DFT results

## gold
DFT-PBEsol results
density of states within about 0.2 eV of the Fermi level: 0.281 states/eV per atom
mean Fermi velocity: 13.44 10⁵ m/s
shear modulus (Hill average): 24.44 GPa
Young's modulus (Hill average): 70.06 GPa
Poisson's ratio (Hill average): 0.434
longitudinal speed of sound in a polycrystal: 3.290 km/s
observed: shear modulus 27 GPa (fcc), Young's modulus 79 GPa, Poisson's ratio 0.42, longitudinal speed of sound 3.24 km/s (approximate)

## CrNbCN [No. 160]
DFT-PBE results
density of states within about 0.2 eV of the Fermi level: 0.306 states/eV per atom
mean Fermi velocity: 3.994 10⁵ m/s
spin polarisation near the Fermi level: -26.40 %
largest spin moment on one atom: 2.097 μB
Drude plasma energy (mean over directions): 4.227 eV
Drude plasma energy (in the basal plane): 4.680 eV

## TaWMo2As4 [No. 25]
r²SCAN+rVV10 results
density of states within about 0.2 eV of the Fermi level: 0.485 states/eV per atom

## ordered Ta0.2Nb0.8N [No. 187], (11-20) biaxial strain, ε = -2.4%
DFT-r2SCAN results
density of states within about 0.2 eV of the Fermi level: 0.070 states/eV per atom
mean in-plane stress, positive in tension: -19.36 GPa